Computed values

| Formula | Symmetry | Case | observed | Theory | Remark | Calculated bandgap energy [eV] |
|---|---|---|---|---|---|---|
| V5S4 (vanadium sulfide) | I4/m | (101) facet, d_slab = 8.8 Å | - | HISS | - | 0.00 |
| Pd8Zn2Sb (palladium zinc antimonide) | C2/m | (110) facet, d_slab = 3.9 Å | - | r2SCAN | - | 0.00 |
| Mn2ZnC (manganese zinc carbide) | - | (11-20) slab, around 8 Å in thickness, indices relative to the ordered structure's axes, outermost Mn exchanged for Cu | - | PBEsol | - | 0.00 |
| ZrWO4 (zirconium tungsten oxide) | I41/amd | (110) facet, d_slab = 3.5 Å | - | HSE06 | doubtful | 0.22 |
| TaNbW6 | Imm2 | (100) surface, 7.9 Å film | - | HSE06 | - | 0.00 |
| intermetallic Mn5Ga6 | Immm | (001) facet, d_slab = 11.8 Å | - | HSE06 | - | 0.00 |
| intermetallic Ta3Nb4Rh | - | (110) slab, thickness of about 9 Å, with substitution of the outermost Nb by Zr | - | r2SCAN | - | 0.00 |
| intermetallic Sc4Zr5 | I4/mmm | - | - | HISS | - | 0.00 |
| Hg2Mg2S3Se | Pm | - | - | RS-DDH | - | 1.90 |
| Co2PtTe6 (cobalt platinum telluride) | P-31m | - | - | r2SCAN | - | 0.00 |
| chalcopyrite CdSb2Sn | - | (110) facet, d_slab = 9.2 Å | - | HSE06 | - | 0.71 |
| Ir4MgCd2Si | Amm2 | - | - | HSE06 | - | 0.00 |
| triclinic copper(II) tungstate | - | - | optical gap 2.3 eV (from a fit that assumes an indirect gap, at room temperature, by optical absorption, on a single crystal) | r2SCAN | not the ground state | 0.82 |
| Be2Zn3Se5 (beryllium zinc selenide) | R3m | (11-20) facet, d_slab = 5.8 Å | - | HSE06 | - | 2.89 |
| intermetallic MgMnAu2 | P4/mmm | - | - | LDA | - | 0.00 |
| TaNb2WC4 (tantalum niobium tungsten carbide) | R3m | (11-20) facet, d_slab = 6.3 Å | - | rev-vdW-DF2 | - | 0.00 |
| potassium hexafluoroplatinate(V) | - | (11-20) slab, thickness of about 7 Å, with substitution of the outermost F by N | - | HSE06 | - | 0.00 |
| intermetallic TiV2Mo | F-43m | (110) facet, d_slab = 8.6 Å | - | HSEsol+SOC | - | 0.00 |
| Hf3S2SeTe3 | Cm | two-dimensional structure, 2-layer-thick film | - | HSE06+D3(BJ) | doubtful | 0.22 |
| intermetallic Ti3Mo2 | - | (0001) slab, thickness ≈ 9 Å, indexed as {111} in the underlying cubic cell, V substituted for the outermost Ti | - | PBEsol+SOC | - | 0.00 |
| intermetallic PdNi7 | R-3m | (11-20) facet, d_slab = 6.3 Å | - | optPBE-vdW | - | 0.00 |
| SrMnRhGe2 | - | (100) film, about 8 Å thick, with Ti for the outermost Mn | - | HISS | - | 0.00 |
| intermetallic Au2Ag7Ga2 | C2/m | - | - | BEEF-vdW | - | 0.00 |
| RuRhAlSi (ruthenium rhodium aluminum silicide) | F-43m | (110) facet, d_slab = 4.2 Å | - | PBEsol | - | 0.00 |